HfSi5N8 (Pm) / PBEsol / ρ_calc: 4.475 g/cm³ / average nearest-neighbor distance: 1.752 Å / unit-cell parameter a: 7.773 Å / cell parameter along the b axis: 2.986 Å / c-axis lattice parameter: 7.806 Å / cell angle beta (conventional cell): 118.0 degrees
WCl6 (Im-3m) / r2SCAN+rVV10 / ρ_calc: 2.770 g/cm³ / average nearest-neighbor distance: 2.289 Å / unit-cell parameter a: 7.804 Å / ⟨dNN⟩ (W site, 6-fold coordination): 2.289 Å; vs expt.: WCl6 (hexagonal): density = 3.52 g/cm³
MoCoSi (F-43m) / PBEsol / ρ_calc: 7.339 g/cm³ / average nearest-neighbor distance: 2.378 Å / unit-cell parameter a: 5.491 Å / ⟨dNN⟩ (Mo site, 4-fold coordination): 2.378 Å
B2 CoSi / PBEsol / ρ_calc: 6.924 g/cm³ / average nearest-neighbor distance: 2.384 Å / unit-cell parameter a: 2.753 Å / ⟨dNN⟩ (Si site, 8-fold coordination): 2.384 Å; vs expt.: CoSi (P213): density = 6.56 g/cm³ (300 K)
Cd3HgSTe3 (Ima2) / LDA / ρ_calc: 6.514 g/cm³ / average nearest-neighbor distance: 2.622 Å / unit-cell parameter a: 8.844 Å / cell parameter along the b axis: 8.808 Å / c-axis lattice parameter: 12.47 Å
HfSnSe4 (Cmmm) / PBEsol / ρ_calc: 6.461 g/cm³ / average nearest-neighbor distance: 2.635 Å / unit-cell parameter a: 8.879 Å / cell parameter along the b axis: 9.051 Å / c-axis lattice parameter: 3.922 Å / ⟨dNN⟩ (Sn site, 6-fold coordination): 2.693 Å
FeCo2Mn (Pmmm) / PBEsol / ρ_calc: 9.356 g/cm³ / average nearest-neighbor distance: 2.408 Å / unit-cell parameter a: 2.425 Å / cell parameter along the b axis: 3.443 Å / c-axis lattice parameter: 4.860 Å / ⟨dNN⟩ (Mn site, 12-fold coordination): 2.424 Å
L12 Ag3Mg / PBE / ρ_calc: 8.018 g/cm³ / average nearest-neighbor distance: 2.942 Å / unit-cell parameter a: 4.161 Å / ⟨dNN⟩ (Mg site, 12-fold coordination): 2.942 Å; vs expt.: a = 4.109 Å (diffraction)